With r²SCAN, we obtain for the (110) facet of Dy6Mn23 (Fm-3m) a γ_surf of 1.58 J/m². Calculations on Ba4Bi2O (I4/mmm) with r2SCAN+rVV10 yield a heat of formation of -1.73 eV/atom. With r²SCAN, we obtain for the (201) facet of La2N3Ti (Cmcm) (remark: perhaps lowered by a distortion) a γ_surf of 0.91 J/m². With r²SCAN, we obtain for Pd7Se2 (P21/c) a bulk elastic modulus of 145 GPa. With HSE, we obtain for CuC6N2H16Br4 (P-1) a calculated minimum direct band gap of 2.17 eV. Calculations on ErGe2Mn2 (I4/mmm) with r²SCAN (remark: 4f moments left out) yield a net magnetic moment μ of 0.00 μ_B/atom. Calculations on CoGeMg (P4/nmm) with r²SCAN (remark: the magnetic order is undecided) yield a site magnetic moment (max.) of 0.36 Bohr magnetons, a μ_0M_s of 0.00 T, a spin polarization ratio at the Fermi energy (absolute value) of 0.00 % and an energy change from FM to the most stable non-FM ordering of -1 meV per magnetic atom. As measured, NdScO3 (Pnma) has an optical gap of 5.52 eV (extrapolated as a direct edge, at an unstated temperature, by spectroscopic ellipsometry, on a film). With GW (G0W0 from r2SCAN), we obtain for NdScO3 (Pnma) (remark: 4f levels left out) a calculated band-gap energy of 6.89 eV. With r²SCAN, we obtain for double perovskite Ca2InO6Os a mass density of 6.53 g/cm3, an energy relative to competing phases of 0 meV per atom and a cohesive energy per atom of 5.42 eV/atom. With r2SCAN+rVV10, we obtain for S4SbSc (P-1) a first-step mass loss due to S release of 10.9 %. With r²SCAN, we obtain for the (110) facet of Al2BFe6 (Fm-3m) a WF of 4.41 eV. With AFQMC on cohesion (with the RPA's size correction), we obtain for B2C6Ca (Fmm2) an AFQMC atomization energy per atom of 6.731 eV/atom and a relative correlation contribution to the cohesive energy of 27 %.